When a sheet of InSbSe3 is calculated with DFT (PBE) (remark: doubtful), the conduction band minimum below the vacuum level is 5.11 eV.

When a (110) film of PdAsSe (about 9 Å thick, with Te for the outermost Se) is calculated with hybrid DFT (HSE06), the computed energy gap is 0.00 eV.

When HfSiO4 (I-4m2, no. 119) is calculated with DFT (PBE), the formation energy is -2.93 eV/atom. In the lab, HfSiO4 (hafnon (zircon structure), I41/amd) shows a formation enthalpy of -2050.6 kJ/mol (298 K, drop solution calorimetry).

We ran PBE+U on a Bi dopant on a vanadium site in HfVO4 (Pmn21, no. 31) (substituted fraction x = 1/4) and found that its total magnetic moment per cell is 2 μB and its maximum site-projected spin moment is 1.072 μB.

We ran DFT (PBE) on a neutral O-site vacancy (6-fold site) in Ba2PbTiO6 (P4mm, no. 99) (cell size N_atoms = 40) and found that its mean outward NN displacement Δr around the defect is -0.123 Å and its largest displacement magnitude among host-lattice atoms is 0.361 Å.

When the InGaAsP (11-20) surface (P3m1, no. 156) (d_slab = 4.1 Å) is calculated with DFT (LDA), the conduction band minimum below the vacuum level is 3.96 eV.

We ran MACE-MPA-0+D3(BJ) (machine-learned potential) on Pb2ZrTiO6 (Amm2) and found that its minimum optical phonon frequency ω_min at the Γ point (imaginary modes negative) is -67.42 cm^-1.

When a neutral As-site vacancy (site 2 of 6) in ordered Ga0.5Al0.5As (P3m1, no. 156) (36-atom supercell, referenced to the pure elements) is calculated with DFT (PBE) (remark: doubtful), the energy of formation is 3.87 eV.

When the (11-20) surface of InGaAlN3 (P3m1) (6.6 Å film) is calculated with DFT (PBE), the conduction band minimum below the vacuum level is 4.33 eV.

We ran DFT (PBEsol) on FeB-type TiB and found that its a-axis lattice constant is 6.058 Å, its unit-cell parameter b is 3.034 Å, its c-axis lattice parameter is 4.527 Å, its density ρ is 4.684 g/cm³, its average distance from each atom to its closest neighbor is 2.069 Å and its minimum interatomic distance is 1.805 Å. Experimentally, it has a = 6.14, b = 3.06, c = 4.57 Å (polycrystal, Debye-Scherrer X-ray powder diffraction, on the paper's own axes) and a density of 4.52 g/cm³.

When a sheet of MgSiTe3 (R3m, no. 160) (2-layer) is calculated with DFT (r2SCAN) (remark: doubtful), the work function φ is 5.86 eV.

We ran PET-OMat-S+D3(BJ) (machine-learned potential) on a neutral In self-interstitial in InAs (32-atom simulation cell, In-rich chemical potentials) and found that its energy of formation is 2.12 eV.